Simulation summary

1. CdHfAs2O8 (I-4m2, tetragonal): PBEsol calculated band gap 2.78 eV
2. (110) AlAs surface, 6.1 Å film: PBE calculated band gap 0.34 eV [experiment: bulk AlAs (F-43m): band gap = 2.13 eV (indirect)]
3. (10-10) Al2Cu surface (P-3m1, trigonal), 7.4 Å film: PBEsol calculated band gap 0.00 eV [experiment: bulk Al2Cu (Al2Cu type, I4/mcm): band gap = 0 eV (a metal, no gap)]
4. zinc-blende HfC (F-43m), (110) surface, 14.1 Å film: HSE06@PBE calculated band gap 0.87 eV
5. SnSSe (P3m1, trigonal), 2D form, 5 layers: optB88-vdW calculated band gap 0.63 eV [experiment: SnSSe (alloy, P-3m1): band gap = 1.59 eV (nanostructure, diffuse reflectance)]
6. α-PbF2 (Pnma, orthorhombic): r2SCAN calculated band gap 4.74 eV [experiment: PbF2 (phase not stated): band gap = 5.8 eV (300 K)]
7. ordered HgTe0.25S0.75 (P-43m, cubic): PBE0 calculated band gap 0.00 eV
8. FeNi2Br6 (C2/m): rev-vdW-DF2 calculated band gap 0.00 eV
9. MgZnO2 (P3m1), (11-20) surface, 6.6 Å film: LDA calculated band gap 2.29 eV [experiment: Mg0.5Zn0.5O (alloy): band gap = 4.5 eV (film)]
10. brucite MgH2O2 (P-3m1): HSE06@PBE calculated band gap 6.31 eV
11. tetragonal SrZrO3 (I4/mcm, tetragonal): HSE06@PBE calculated band gap 5.50 eV
12. ordered MoS0.5Se1.5 (P21/m, monoclinic): HSE06@PBE calculated band gap 1.14 eV
13. (001) rock-salt ScBi surface, 18.0 Å film: PBE calculated band gap 0.00 eV
14. TiGeSi (C2/c), (001) surface, 4.4 Å film: r2SCAN calculated band gap 0.00 eV
15. Rb2PtCl3Br3 (R3m, rhombohedral): PBE calculated band gap 1.60 eV
16. (10-11) LuInO3 surface (R-3, rhombohedral), 9.2 Å film: RPBE calculated band gap 1.47 eV
17. In2GaAlAs4 (Cm), (010) surface, 8.3 Å film: r2SCAN calculated band gap 1.38 eV
18. InSbSe2Te, 2D form: PBE+D3 calculated band gap 0.71 eV
19. layered hexagonal AlN: r²SCAN+D3(BJ) calculated band gap 4.11 eV [experiment: AlN (wurtzite, P63mc): band gap = 5.9 eV (300 K)]
20. BiSbSeTe2 (C2/m, monoclinic), 2D form, 1 layer: GLLB-SC calculated band gap 1.34 eV
21. ordered CdS0.6Se0.4 (R3m, rhombohedral): revPBE+D3 calculated band gap 0.83 eV
22. VCrBr6, sheet: HSE06 (remark: doubtful: the cells may be in different spin or electronic states, so their differences needn't come from the stated change) calculated band gap 0.79 eV
23. BiSbTe3 (P2/m, monoclinic), 2D form, 1 layer: PBE0@PBE calculated band gap 1.79 eV
24. GeSiCSn (R3m, rhombohedral): BLYP calculated band gap 0.00 eV
25. WMoSe2Te2 (Pm), sheet, 3 layers: rev-vdW-DF2 calculated band gap 1.02 eV
26. SnCSi4 (Cm, monoclinic): LDA calculated band gap 0.00 eV
27. (110) LiAg2Cd surface (Fm-3m, cubic), 6.9 Å film: PBEsol calculated band gap 0.00 eV
28. geikielite (MgTiO3) (R-3, rhombohedral): GW (G₀W₀@PBEsol) calculated band gap 5.76 eV [experiment: band gap = 3.7 eV (298 K)]
29. fluorite-type CoSi2 (Fm-3m): AM05 calculated band gap 0.00 eV
30. Cd3CoSe2S2 (Amm2, orthorhombic): HSE06 calculated band gap 1.86 eV
31. (11-20) ordered GaAs0.8Sb0.2 surface (R3m, rhombohedral), 4.1 Å film: AM05 calculated band gap 1.51 eV
32. rhombohedral Bi2Se3 (R-3m, rhombohedral), 2D form, 3 layers: PBE+D3 calculated band gap 0.44 eV [experiment: Bi2Se3 (tetradymite-type, 6 quintuple layers, R-3m): optical gap = 0.5 eV (few layers, film, 6 layers, optical absorption)]